Calculated properties

formula, symmetry, case, functional, remark, result, lab value
Zn6S2Se3Te, Cm, -1.2% uniaxial strain along [010], DFT-LDA, -, calculated band gap 0.9 eV, -
TaSi7C8, R3m, -, MACE-MPA-0 (machine-learned potential), -, elastic stiffness coefficient c44 90.49 GPa; ν (Hill average) 0.257; longitudinal wave speed c_L in a polycrystal 9.054 km s⁻¹; aggregate shear-wave velocity V_S 5.177 km s⁻¹; Debye temperature from elastic wave velocities 769.4 K, -
O6SnTi2, C222, -, DFT (PBE), without LO-TO splitting, highest phonon wavenumber at q = 0 (without LO–TO splitting) 937 1/cm, -
Co3Ir2Si10, R-3m, -1.6% biaxial strain in the (010) plane, DFT (PBE), -, calculated band gap 0.0 eV, -
Ag3BGd, Pm-3m, on the lattice of GdRh3B, DFT (PBEsol), -, total magnetic moment per atom 1.5 μB per atom, -
FeO4, C2/c, -, rev-vdW-DF2, -, CBM effective mass 1.95 m₀, -
WC-type NTa, -, -1% biaxial strain in the (0001) plane, MACE-MPA-0 (machine-learned potential), -, min. optical phonon freq. at Γ (imag. as negative) 425.8 1/cm, -
MgO3Zr, P4mm, -, optB88-vdW, -, CBM effective mass 0.44 m₀, -
ClIn2N, Pmn21, -, SCAN, doubtful: it includes the strain energy of another functional's geometry, E_f -0.3 eV/atom, -
Au2Ga, P63/mmc, -, DFT (PBEsol), -, density of states within about 0.2 eV of the Fermi energy 0.305 states/eV per atom, -
Y2CoGa8, P4/mmm, +0.8% biaxial strain in the (110) plane, DFT (PBE), -, calculated band gap 0.0 eV, -
Al2InO6Sc, R3, -, MACE-MPA-0 (machine-learned potential), without LO-TO splitting, highest phonon wavenumber at q = 0 (without LO–TO splitting) 669 1/cm, -
AsGaInN, P3m1, -, PET-MAD-S 1.6 (machine-learned potential), -, E_f 0.1 eV/atom, -
As3Ga2In2P, Cm, -, PET-OMat-S (machine-learned potential), -, E_f -0.2 eV/atom, -
L12 Cu3Pd, Pm-3m, -, DFT (PBEsol), -, crystallographic density D_x 10.08 g/cm^3; mean distance to the closest neighbouring atom 2.586 Å; a-axis lattice constant 3.657 Å; average Cu-site bond length (12 nearest neighbors) 2.586 Å, "a = 3.662 Å (α', ordered Cu3Au type)"
Al3As2Sb, P3m1, +4.5% shear strain between [11-20] and [1-100], HSE06@PBE, -, calculated band gap 1.0 eV, -
O4TaW, Cmmm, -, DFT (PBE), -, density of states within about 0.2 eV of the Fermi energy 0.428 states/eV per atom, -
FeNa4O3, Cc, "+2% uniaxial strain along [001], other dimensions held", DFT (PBEsol), doubtful, harmonic mean of the directional hole effective masses 2.244 m₀, -
Cu2GeSiSr2, Pmm2, -2% biaxial strain in the (001) plane, DFT (PBEsol), -, a-axis lattice constant 4.028 Å; unit cell dimension b 4.515 Å; c lattice constant 7.257 Å; crystallographic density D_x 5.071 g/cm^3; mean distance to the closest neighbouring atom 2.650 Å; shortest Sr–neighbor distance in the first coordination shell 3.231 Å, -
Ge4TaTi, F222, +1% biaxial strain in the (100) plane, DFT-LDA, -, density of states within about 0.2 eV of the Fermi energy 0.362 states/eV per atom, -
MoS5Se3W3, Pm, -, DFT-LDA, doubtful: it includes the strain energy of another functional's geometry, E_f -0.9 eV/atom, -
Ag2NiSn, F-43m, -, PW91, -, density of states within about 0.2 eV of the Fermi energy 0.416 states/eV per atom; average v_F 8.016 10⁵ m/s, -
LaTiO3, P3m1, -, DFT (PBE), -, E_f -2.9 eV/atom, -
PtRh, R-3m, -, DFT (PBE), -, volume per atom 15 Å3/atom, -
InTe, C2/m, -, PBE+D3(BJ), -, E_f -0.3 eV/atom, "InTe (I4/mcm): formation enthalpy -71.2 kJ/mol (298.15 K, direct synthesis in a calorimetric bomb)"
SeTe, P63mc, -, revPBE+D3(BJ), doubtful: it relaxed to a cell whose proportions differ from the given one's by over 8%, volume per atom 40 Å3/atom, -
fluorite-type F2Mg, -, -, GW (G₀W₀@PBE), -, calculated band gap 10.3 eV, F2Mg (P42/mnm): band gap 12.4 eV (reflectance)
In2GaAlSe6, R3, -, SevenNet-l3i5 (machine-learned potential), without LO-TO splitting, highest phonon wavenumber at q = 0 (without LO–TO splitting) 239 1/cm, -
KOSY, Pmm2, -, WC, -, calculated band gap 1.7 eV, -
ordered Mg0.625Zn0.375O, R3m, -2.25% biaxial strain in the (0001) plane, DFT (PBEsol), -, volume per atom 9 Å3/atom, -
CoSb2Ti5, I4/mcm, +1.5% biaxial strain in the (100) plane, DFT (PBE), -, density of states within about 0.4 eV of the Fermi energy 1.304 states/eV per atom; E_strain 5.165 meV atom⁻¹; avg. in-plane stress (+ = tension) 2.973 GPa, -
ordered In0.5Ga1.5O3, R-3, -, r2SCAN+D3(BJ)-ATM, -, volume per atom 10 Å3/atom, -